Computed values

When SnIrMn (F-43m) is measured, the volume is 19.69 Å³/atom (diffraction). According to HSE06+D3, half-Heusler SnIrMn has a cell volume per atom of 18.9 Å^3/atom.